First-principles data

formula  space group  system  theory  result  lab value
MnS2  Fd-3m, no. 227  cell parameters taken from TiS2  DFT-r2SCAN  ⟨d_NN⟩ 2.368 Å; ⟨d_NN⟩ (Mn site, 6-fold coordination) 2.368 Å  -
ZrTiSe4  P2/m, no. 10  -  rVV10  mean atomic volume 24.2 Å^3/atom  volume = 23.13 Å³/atom (diffraction)